First-principles data

trigonal ordered W<sub>0.25</sub>Mo<sub>0.75</sub>N in P-3m1, no. 164, biaxially strained by -1% in the (0001) plane by DFT-PBEsol → cell volume per atom 9.8 Å³ per atom
monoclinic Ru<sub>3</sub>Co<sub>5</sub>Si<sub>8</sub> in Cm, no. 8 by DFT-PBE → cell volume per atom 12.5 Å³ per atom
monoclinic MgZn<sub>2</sub>O<sub>3</sub> in Cm, no. 8, Cm ordering, 39% unlike pairs by rigid-ion Morse (force field) → cell volume per atom 11.8 Å³ per atom
tetragonal Sr<sub>2</sub>HfMnO<sub>6</sub> in P4/mmm, no. 123, pressure: 15 GPa by DFT-PBEsol (remark: not the ground state) → cell volume per atom 11.5 Å³ per atom
cubic Mo in Fm-3m, no. 225 by TPSS → cell volume per atom 15.9 Å³ per atom [experiment: Mo (Im-3m): volume = 15.59 Å³/atom (diffraction)]
tetragonal HfNi<sub>2</sub>Si<sub>2</sub> in I4/mmm, no. 139, +1% uniaxial deformation along [001] by MACE-MPA-0 (machine-learned potential) → cell volume per atom 13.7 Å³ per atom
trigonal CoNiPBr in P3m1, no. 156 by revPBE → cell volume per atom 18.7 Å³ per atom
orthorhombic B<sub>2</sub>NAs in Amm2, no. 38 by PBE+D3(BJ) → cell volume per atom 12.7 Å³ per atom